HfGe2 (space group Cmcm, #63)
functional: r2SCAN, at 300 K with vibrations
mean atomic volume at T = 300 K (r²SCAN, lattice vibrations included): 17.98 Å3/atom
experimental value: volume 18.03 Å³/atom (diffraction)

AgZr2 (space group I4/mmm, #139), (105) slab
functional: r2SCAN
surface formation energy: 1.6 J m⁻²